Lu₂N (P-3m1), constrained to the Y₂N lattice by HSE06 hybrid DFT => calculated band gap 0.00 eV
Ti3Ru (Immm) by HSE06 hybrid DFT => calculated band gap 0.00 eV
Mg₂ZnCd₃S₂Se₄ (P1) by DD-r2SCANH => calculated band gap 3.16 eV
MgTlAlSeTe₃ (P1) by HSE06 hybrid DFT => calculated band gap 1.31 eV
LaPdSi (P-6m2) by optB88-vdW => calculated band gap 0.00 eV
Sr₂Fe₂OS₂H₂ (I4/mmm) by PBEsol+SOC => calculated band gap 0.00 eV
CaAgRhH₆ (F-43m), -0.75% [001] uniaxial strain by HSE06 hybrid DFT => calculated band gap 3.34 eV
InGa₃AlAs₂Sb₃ (Cm), pressure: 6 GPa by CAM-B3LYP (remark: doubtful: the k-points may have missed a band edge, or a crossing of bands) => calculated band gap 4.10 eV
Hf₄CoAg (P4/mmm) by optPBE-vdW => calculated band gap 0.00 eV
2H-NbS₂ (P6₃/mmc) by GW (G₀W₀@PBE) => calculated band gap 0.00 eV; vs lab value: band gap 0 eV (a metal, no gap)
CsRbHgGeSe₄ (I222) by r2SCAN+D3(BJ)-ATM => calculated band gap 1.82 eV
In₃AlP₃As (Pmm2), constrained to the Ga₃AlP₃As lattice by EV93 => calculated band gap 1.61 eV
Ga₂Te₅ (I4/m), shear strain of +1.2% between the [001] and [110] directions by MGGAC => calculated band gap 1.77 eV; vs lab value: Ga2Te5 (I4/m): smallest direct gap 1.36 eV (film, optical absorption corrected for scattering)
Heusler NbRu₂Ga (Fm-3m) by r2SCAN meta-GGA => calculated band gap 0.00 eV
SrZnS2O8 (P-3m1) by RS-DDH => calculated band gap 9.05 eV
HfRhSi₂ (Pmn2₁), constrained to the HfNiSi₂ lattice by GGA-PBEsol => calculated band gap 0.00 eV